Computed values

formula & space group & experimental value & functional & remark & formation energy [eV/atom] \\
\hline
TaRh & P4/mmm, No. 123 & - & DFT-r2SCAN & - & -0.50 \\
orthorhombic PtSi & Pnma & formation enthalpy = -120 kJ/mol (298.15 K) & DFT-PBEsol & - & -0.73 \\
Cs2AgCoCl6 & P-3m1 & - & DFT-HSE06 & - & -1.33 \\
ordered InGa₀.₅Al₀.₅O₃ & R3̄, No. 148 & - & DFT (LDA) & doubtful: it includes the strain energy of another functional's geometry & -2.29 \\